DFT results

compound  space group  system  functional  ΔE_f [eV atom⁻¹]  experimental value
monoclinic Cu3HgMnO6Sb  C2, monoclinic  -  r²SCAN+U  -1.10  -
orthorhombic N4SiZn4  Cmc21, orthorhombic  -  r2SCAN meta-GGA  -0.34  -
La2CuMnAsO2Te  P4/nmm  -  r2SCAN meta-GGA  -2.14  -
tetragonal CuSnV2  P4mm, tetragonal  -  r2SCAN meta-GGA  0.02  -
YW4B  Pmmn  -  r2SCAN meta-GGA  -0.13  -
monoclinic O7Ti2W  P21, monoclinic  -  r²SCAN+rVV10  -2.92  -
rhombohedral Bi2O5Ru  R-3m, rhombohedral  -  r²SCAN+rVV10  -1.08  -
Hf3Ta3Bi2  R32  -  r2SCAN meta-GGA  0.11  -
GeRuO4  P21/m  -  r2SCAN meta-GGA  -1.50  -
tetragonal CoCuMgNiSe4  P4/nmm, tetragonal  -  r²SCAN+rVV10  -0.47  -
antifluorite K2O  Fm-3m  -  r2SCAN meta-GGA  -1.17  formation enthalpy = -363.3 kJ/mol (298 K, Kubaschewski thermochemical tables)
Ge2MoO7  P21/c  -  r²SCAN+rVV10  -1.93  -
monoclinic Ni3SnTe4  C2/m, monoclinic  -  r²SCAN+rVV10  -0.24  -
tetragonal Ir3P2Pt2  P4/nmm, tetragonal  -  r²SCAN+rVV10  -0.40  -
LaCuZrN2  P21/m  no spin  r2SCAN meta-GGA  -1.33  -
monoclinic Ca2RhSi  Cc, monoclinic  -  r2SCAN meta-GGA  -0.68  -
triclinic Li2C2O4·8H2O  P-1, triclinic  -  r²SCAN+rVV10  -1.21  -
tetragonal CoKNiSe2  I-4m2, tetragonal  -  DFT (PBEsol)  -0.52  -
Ba2Fe2Zn2As3P  P4mm  -  r2SCAN meta-GGA  -0.78  -
monoclinic ordered Sn0.25Ge0.25Si0.5  P21/m, monoclinic  -  r2SCAN meta-GGA  0.03  -
tetragonal GaMn4TiV2  I4/mmm, tetragonal  -  r2SCAN meta-GGA  -0.24  -
Ba3Ni2O5  Immm  -  r²SCAN+U  -2.09  -
alpha-La2O6W  -  -  HSE06 hybrid DFT  -3.10  La2O6W (phase not stated): formation enthalpy = -2807 kJ/mol
monoclinic MoN5W2  C2/m, monoclinic  -  r2SCAN meta-GGA  -0.37  -